We ran PBEsol on the (110) surface of zinc-blende MgSe [F-43m] (6.3 Å film) and found that its E_surf is 0.5 J m-2.
We ran MEAM (force field) on Mn2Fe2Co [#12] and found that its frequency of the lowest Γ-point optical mode (negative values denote imaginary frequencies) is 82.29 cm⁻¹.
We ran revPBE on a (100) film of NaFeAs (about 8 Å thick (on the ordered crystal's own axes), with Ga for the outermost As) and found that its magnetic moment per atom is 0.7 Bohr magnetons per atom.
We ran PBEsol on the (001) Al4GeO8 surface [#12] (7.6-Å-thick slab) and found that its E_vac − E_CBM is 4.8 eV.
When a neutral In interstitial in InGa2Al3N6 [#156] (supercell size: 36 atoms, reference: pure elements) is calculated with PBEsol, the E_f is 6.7 eV.
When the (11-20) CdSnAs2 surface [#166] (6.0-Å-thick slab) is calculated with PET-OMAD-S (machine-learned potential), the E_surf is 0.6 J m-2.
When the (001) AlW2 surface [#69] (19.6-Å-thick slab) is calculated with PBE, the DOS within ~0.2 eV of EF is 0.716 states/eV per atom.
We ran r2SCAN on GaTe [#140] and found that its calculated Eg is 0.5 eV. Measurements on GaTe (layered, C2/m) find a band gap of 1.8 eV (0 K).
We ran PBE+D3(BJ) on a sheet of 1T-TaS2 (thickness of 2 layers) and found that its electron work function is 5.1 eV. Experiment gives TaS2 (P-3m1) a work function of 5.2 eV.
When the (100) surface of In4AlP2As3 [I-4m2] (8.4 Å film) is calculated with PBEsol0, the E_vac − E_CBM is 3.5 eV.
We ran WC on ZrWC2 [#187] and found that its DOS within ~0.2 eV of EF is 0.174 states/eV per atom.
We ran WC on the (010) CSi7 surface [#8] (9.1-Å-thick slab) and found that its calculated Eg is 0.0 eV.
When a (11-20) film of AlCu (≈10-Å-thick layer) is calculated with PBEsol, the calculated Eg is 0.0 eV.
When the (010) W3Re surface [#71] (8.9-Å-thick slab) is calculated with MACE-MPA-0 (machine-learned potential), the E_surf is 3.0 J m-2.
When Ge substituting for Si in V6GaSi [Pm-3] (1 in 4) is calculated with PET-OMat-S (machine-learned potential), the ΔE_sub is 0.5 eV.
When an Al dopant on a Pt site (site 2 of 3) in Pt3TeSe5 [#156] (sublattice concentration 1/12) is calculated with rev-vdW-DF2, the ΔE_sub is -1.3 eV.
When the (100) LiMgAs surface [#129] (9.8-Å-thick slab) is calculated with PBE+D3(BJ), the electron work function is 3.7 eV.
We ran HSE06@PBE on a sheet of Sn2SSe [#26] (thickness of 3 layers) and found that its calculated Eg is 1.1 eV.
When PdTeS [#29] is calculated with PBEsol, the atomic volume is 21 Å³/atom.
When a neutral Nb vacancy in MoNbS4 [#187] (-1.2% biaxial (0001) strain, 24-atom supercell, elemental reference states) is calculated with PET-MAD-S 1.6 (machine-learned potential) (remark: doubtful: it includes the strain energy of another functional's geometry), the E_f is 5.7 eV.
When the (100) tetragonal CsHF2 surface (12.2-Å-thick slab) is calculated with PBEsol, the film thickness (nucleus to nucleus) is 10.57 Å and the minimum nearest-neighbour distance is 1.095 Å.
When Pd substituting for Ni (next to 8 Ni and 4 Pt) in FePt2Ni5 [P4/mmm] (5% Pd) is calculated with LDA, the DOS within ~0.4 eV of EF is 1.315 states/eV per atom, the near-EF spin polarization is -34.01 %, the total magnetization of the cell is 25.05 μ_B and the largest atomic spin magnetic moment is 2.809 μ_B.
We ran r2SCAN+D3(BJ) on the (10-10) w-AlN surface (10.8-Å-thick slab) and found that its E_vac − E_CBM is 2.6 eV. In experiments on AlN (P63mc), the electron affinity is 1.9 eV.
We ran LDA on NbPt2Al3 [#26] and found that its DOS within ~0.4 eV of EF is 0.469 states/eV per atom.
When a Sn dopant on a Sb site (next to 4 Al) in GaAl3PSb2As [#6] (sublattice concentration 1/8) is calculated with vdW-DF-cx (remark: doubtful: it includes the strain energy of another functional's geometry), the ΔE_sub is 1.1 eV.
When the (100) Al2SeS surface [#31] (7.5-Å-thick slab) is calculated with PBE0@PBE, the calculated Eg is 3.0 eV.
When ZnNi3TiSiO8 [#160] is calculated with PBEsol, the calculated Eg is 0.8 eV.
We ran PBE+D3(BJ) on Ge6Si3C [#8] (remark: doubtful: it includes the strain energy of another functional's geometry) and found that its E_f is 0.2 eV per atom.
When the (100) surface of HfTiO4 [P-421m] (7.1 Å film) is calculated with PBE, the VBM depth below vacuum is 7.6 eV.
We ran LDA on a neutral vanadium-on-W antisite defect in WVS4 [#38] ((10-10)-oriented, in-plane biaxial strain of -3%, supercell size 24 atoms) and found that its DOS within ~0.4 eV of EF is 0.503 states/eV per atom, its near-EF spin polarization is -1.27 %, its total magnetization of the cell is 0.323 μ_B and its largest atomic spin magnetic moment is 0.074 μ_B.
We ran MACE-MPA-0 (machine-learned potential) on the (110) ZrTi3N4 surface [#123] (10.8-Å-thick slab) and found that its E_surf is 1.2 J m-2.
When HfZrGe2O8 [#119] is calculated with PBE, the reciprocal of the direction-averaged inverse hole effective mass is 2.419 m₀ and the maximum zone-centre vibrational frequency of the computational cell is 863.5 cm⁻¹.